Calculated properties

| formula | symmetry | system | functional | remark | result | expt. |
|---|---|---|---|---|---|---|
| tetragonal HfTi2Au | #123 | - | DFT-PBEsol | - | elastic constant C13 118.4 GPa; elastic constant C33 146.1 GPa; elastic constant C44 88.90 GPa; Poisson's ratio (Hill average) 0.323; longitudinal speed of sound in a polycrystal 4.289 km/s; transverse speed of sound in a polycrystal 2.194 km/s | - |
| rhombohedral BiSbIn2O6 | #146 | - | DFT-HSE06 | - | mean electron mass 0.82 electron masses | - |
| orthorhombic Hf3SiC | #63 | - | DFT-PBEsol | without LO-TO splitting | top optical phonon 640 cm⁻¹ | - |
| rhombohedral Rb4MgP2 | #166 | - | BEEF-vdW | - | volume 43 Å³ per atom | - |
| monoclinic CdHg3Zn2Se6 | #8 | - | DFT-r2SCAN | - | density 6.745 g/cm³; mean distance to the nearest neighbour 2.556 Å; lattice constant a 22.17 Å; lattice constant b 4.235 Å; lattice constant c 7.323 Å; β of the conventional cell 109.2 ° | - |
| OF2 | I41/amd | at 1 GPa | rVV10 | without LO-TO splitting | top optical phonon 918 cm⁻¹ | - |
| hexagonal rubidium cadmium chloride | #194 | -0.75% biaxial strain in the (10-10) plane | PET-OMat-S (machine-learned potential) | - | lowest optical phonon at the zone centre (negative if imaginary) -28.01 cm⁻¹ | - |
| CaScAu2Ga2 | P-3m1 | at 2 GPa | r2SCAN+SOC | - | density of states within about 0.2 eV of the Fermi level 0.371 states/eV per atom | - |
| VS | Pnma | -0.5% biaxial strain in the (001) plane | DFT-PBEsol | without LO-TO splitting | top optical phonon 415 cm⁻¹ | - |
| cubic Ra2ZrSnO6 | #225 | +1% biaxial strain in the (001) plane | DFT-r2SCAN | - | volume 15 Å³ per atom | - |
| chalcopyrite copper gallium sulfide | - | -0.75% biaxial strain in the (001) plane | PET-MAD-S 1.6 (machine-learned potential) | without LO-TO splitting | top optical phonon 350 cm⁻¹ | unstrained CuGaS2 (chalcopyrite, I-42d): highest zone-centre phonon = 372 cm⁻¹ (Raman spectroscopy) |
| tetragonal Sn3CGe2 | #119 | - | MACE-MPA-0 (machine-learned potential) | - | elastic constant C44 33.97 GPa; Poisson's ratio (Hill average) 0.323; Vickers hardness (empirical estimate) 4.304 GPa; longitudinal speed of sound in a polycrystal 4.313 km/s; transverse speed of sound in a polycrystal 2.207 km/s; elastic Debye temperature 254.2 K | - |
| orthorhombic BaMgAl3 | #22 | - | r2SCAN+D3(BJ)-ATM | - | volume 25 Å³ per atom | - |
| CrB-type VB | Cmcm | +2.4% biaxial strain in the (100) plane | DFT (LDA) | - | density of states within about 0.2 eV of the Fermi level 0.337 states/eV per atom; mean Fermi velocity 3.869 10⁵ m/s | - |
| trigonal AgTlSnCl6 | #149 | - | DFT-HSE06 | - | calculated band gap 2.9 eV | - |
| trigonal CsPtO6I | #149 | - | WC | - | volume 18 Å³ per atom | - |
| rhombohedral Cd2Mg5Se7 | #160 | - | mTASK | - | calculated smallest direct gap 3.612 eV | - |
| orthorhombic ordered Sn0.5Si0.5O2 | #65 | - | DFT (LDA) | - | energy of formation -2.4 eV per atom | - |
| B2 PdAl | #221 | +2.4% biaxial strain in the (001) plane, other dimensions held | DFT (LDA) | - | lowest optical phonon at the zone centre (negative if imaginary) 210.2 cm⁻¹ | - |
| trigonal MgYIr2Ga2 | #164 | +2% biaxial strain in the (0001) plane | DFT-r2SCAN | - | density of states within about 0.2 eV of the Fermi level 0.275 states/eV per atom; energy relative to the unstrained cell 12.01 meV/atom; mean in-plane stress, positive in tension 5.072 GPa | - |
| YCuNiP2 | I-4m2 | - | DFT-PBEsol | without LO-TO splitting | top optical phonon 349 cm⁻¹ | - |
| Cd2HgZnSeS3 | Pmm2 | - | DFT-r2SCAN | - | hole mass (harmonic mean over directions) 0.279 m_e; highest zone-centre vibration of the computed cell 297.7 cm⁻¹; energy of mixing from Cd2HgZnSe4 and Cd2HgZnS4 in the Pmm2 structure 5.933 meV/atom | - |
| Sr2PbO4-type cadmium stannate | - | - | DFT-HSE06 | doubtful: it includes the strain energy of another functional's geometry | energy of formation -1.4 eV per atom | - |
| tetragonal AuZn | #129 | on the lattice of AuAl | optB88-vdW | - | density of states within about 0.4 eV of the Fermi level 0.343 states/eV per atom | - |
| cubic NiCu7 | #225 | on the lattice of PdCu7 | DFT-r2SCAN | - | net moment 0.0 μB per atom | - |
| B19 TiAu | #51 | -3% biaxial strain in the (100) plane | DFT-r2SCAN | - | longest distance from Ti to its first shell of neighbours 2.915 Å; strain normal to the (100) plane 2.052 % | - |
| Pt7Ni | Fm-3m | -1% biaxial strain in the (001) plane | MEAM (force field) | without LO-TO splitting | top optical phonon 210 cm⁻¹ | - |
| tetragonal Ta2CrIr | #123 | -2.4% biaxial strain in the (001) plane | DFT-HSE06 | - | lowest optical phonon at the zone centre (negative if imaginary) 113.0 cm⁻¹ | - |
| RuGa2 | Fddd | at 1.5 GPa | DFT-PBEsol | - | volume 14 Å³ per atom | - |
| tetragonal Mg6AgSn | #123 | - | DFT-HSE06 | - | volume 21 Å³ per atom | - |
| tetragonal Fe2AlSi | #123 | - | SCAN | - | volume 11 Å³ per atom | - |
| β-tin | - | +2% biaxial strain in the (110) plane, other dimensions held | DFT-HSE06 | - | calculated band gap 0.0 eV | unstrained Sn (I41/amd): band gap = 0 eV (a metal, no gap) |